First-principles data

compound; symmetry; case; functional; remark; result; observed
Lu4Sc2RhO12; P1; -; HSE06; doubtful; electron effective mass m* 1.50 mₑ; -
Heusler MnCo2Si; -; under biaxial strain of -2.4% in the (001) plane; PBEsol; -; "calculated density 7.922 g/cm3; average nearest-neighbour interatomic distance 2.393 angstrom; distance from silicon to the closest atom in its first coordination shell 2.393 angstrom; maximum first-shell Si–neighbour separation r_max 2.393 angstrom; out-of-plane strain ε⊥ for the (001) orientation 2.970 %"; -
orthorhombic AuZn3; Pmm2; -; r2SCAN; -; average volume per atom 15.0 Å³ per atom; AuZn3 (Pm-3n): volume 15.43 Å³/atom (diffraction)
AlGa4NP4; P1; -0.8% biaxial strain in the (001) plane; HSE06; -; calculated electronic band gap 2.31 eV; -
trigonal ordered Mg0.5Hg0.25Cd0.25Se; P3; -; r2SCAN; -; formation energy -0.97 eV atom⁻¹; -
BaBi2Ta2O9; I4/mmm; -; PBEsol; -; "strong-absorption onset (α = 10 μm⁻¹) 3.505 eV; reflectance (589 nm) 21.24 %; n(589 nm) 2.709; extinction coefficient at 589 nm 0.000; n(193 nm) 1.959; extinction coefficient at 193 nm 1.895"; -
MnCo2Al; Fm-3m; +1.5% biaxial strain in the (001) plane, other dimensions held; PBEsol+DMFT; -; "maximum long-time d-shell magnetic moment in the paramagnetic phase 3.237 μB; maximum instantaneous local moment of a d shell 3.461 μB"; -
rhombohedral AgGaS2; R-3m; -; r2SCAN; -; average volume per atom 20.4 Å³ per atom; AgGaS2 (I-42d): volume 21.30 Å³/atom (diffraction)
rhombohedral LuSF; R-3m; shear strain of +3.38% between the [0001] and [11-20] directions; TASK; -; calculated electronic band gap 3.59 eV; -
orthorhombic ordered AgGe0.5Si0.5Te2; Fmm2; under uniaxial strain of -1% in the [001] direction; mBEEF; -; calculated direct gap Eg,dir 0.245 eV; -
trigonal CrMoCN; P3m1; under biaxial strain of +2% in the (0001) plane; WC; -; "near-Fermi-level density of states (DOS, window half-width ≈ 0.2 eV) 0.514 states/eV per atom; average vF 3.919 10⁵ m/s"; -
Mn2InAl; P4/mmm; -; r2SCAN; -; "near-Fermi-level density of states (DOS, window half-width ≈ 0.2 eV) 0.693 states/eV per atom; average vF 3.991 10⁵ m/s; spin polarisation near the Fermi level -57.37 %"; -
CaLaFe4Pb4; P4/mmm; -; r2SCAN; -; "calculated density 8.769 g/cm3; average nearest-neighbour interatomic distance 2.838 angstrom; unit cell dimension a 4.304 angstrom; lattice parameter c 12.59 angstrom; mean bond length between the Pb site and its 4 nearest neighbours 2.699 angstrom"; -
orthorhombic CoGa2O6; Pnnm; -; PET-OMat-S (machine-learned potential); without LO-TO splitting; highest-frequency Γ mode without LO–TO splitting 634 cm⁻¹; -
rhombohedral Pb2TiBiSe6; R-3; under biaxial strain of -1% in the (0001) plane; SevenNet-l3i5 (machine-learned potential); -; average volume per atom 28.3 Å³ per atom; -
trigonal ordered In0.5Al0.5P0.5As0.5; P3m1; -; r2SCAN; -; calculated electronic band gap 1.34 eV; -
rhombohedral ordered GaP0.5As0.5; R-3m; -; sX-LDA; -; calculated direct gap Eg,dir 1.290 eV; GaP0.5As0.5 (alloy, F-43m): smallest direct gap 2.04 eV (polycrystal, 1e+17 carriers per cm³, 300 K, electroreflectance)
monoclinic Rh5Ge; C2/m; -; PBEsol; -; "calculated density 11.97 g/cm3; average nearest-neighbour interatomic distance 2.665 angstrom; unit cell dimension a 4.644 angstrom; b-axis lattice constant 8.062 angstrom; lattice parameter c 4.618 angstrom; β (conventional cell) 109.6 deg"; -
trigonal Cd2TeCl2; P-3m1; -; r2SCAN+D3(BJ); -; average volume per atom 26.1 Å³ per atom; -
triclinic Cu2ZnSnO4; P-1; P-1 ordering; SevenNet-0 (machine-learned potential); -; "aggregate shear-wave velocity VS 2.178 km/s; Debye temperature from elastic constants 312.0 K"; -
MnFeZn4; Immm; -; HSE06; -; net spin moment 1.08 μB/atom; -
trigonal CsCrS2O8; P-3; -; PBEsol+U+SOC; -; net spin moment 0.25 μB/atom; saturation moment per atom 0.25 μB (powder, 1.8 K, magnetisation against field)
monoclinic LuBiH2O2S2; Pm; -; r2SCAN; doubtful; directionally averaged hole effective mass (harmonic mean) 0.361 mₑ; -
tetragonal Ni5GaSe2; I4/mmm; (001) biaxial strain, ε∥ = -3%, ε⊥ = 0; rVV10; -; "near-Fermi-level density of states (DOS, window half-width ≈ 0.2 eV) 0.531 states/eV per atom; E_strained − E_unstrained 18.79 meV atom⁻¹; ⟨σ∥⟩ (tension positive) -7.365 GPa"; -